DFT results

compound, space group, system, theory, remark, result, measured
Ac₂H₂ClFI₂, R3m, "SL with (m, n) = (2, 2)", rVV10, -, mean atomic volume 25.9 Å^3/atom, -
Al₃OsHf₂, P6₃/mmc, -, HISS, -, electronic density of states near the Fermi level (within about 0.4 eV) 0.450 states/eV per atom, -
PtNiMo₂, Pmm2, "SL with (m, n) = (1, 1)", LDA, -, electronic density of states near the Fermi level (within about 0.4 eV) 0.770 states/eV per atom, -
NiCuO₂, Pmmm, "SL with (m, n) = (1, 1)", MACE-MPA-0 (machine-learned potential), doubtful: it relaxed to a cell whose proportions differ from the given one's by over 8%, bulk elastic modulus 127 GPa, -
CrW₄, R-3m, -, PBEsol, -, formation enthalpy 0.06 eV atom⁻¹, -
Li₂RbTlTeSe, P4mm, "SL with (m, n) = (1, 1)", HSE06, -, calculated electronic band gap 1.93 eV, -
InCuSeS, I2₁2₁2₁, "SL with (m, n) = (1, 1)", r2SCAN+D3(BJ), -, calculated electronic band gap 0.19 eV, "InCuSeS (alloy, I-42d): band gap 1.2 eV"
In₂PdCuAu₆, P3m1, "SL with (m, n) = (2, 2)", r2SCAN-L, -, calculated electronic band gap 0.00 eV, -
SrPbH2O2ClBr, P3m1, 1 + 1 superlattice, PBEsol, -, mean atomic volume 18.9 Å^3/atom, -
AuCuBa₄As₂, P4/nmm, "SL with (m, n) = (2, 2)", r2SCAN, -, mean atomic volume 31.4 Å^3/atom, -
Zn₂Fe₈TiHf, P-4m2, "SL with (m, n) = (1, 1)", r2SCAN, doubtful, electronic density of states near the Fermi level (within about 0.4 eV) 0.717 states/eV per atom; spin polarization near E_F -31.60 %, -
ordered RhAl₀.₅Ga₀.₅, Fm-3m, "SL with (m, n) = (1, 1)", HSE06, doubtful: it includes the strain energy of another functional's geometry, formation enthalpy -1.14 eV atom⁻¹, -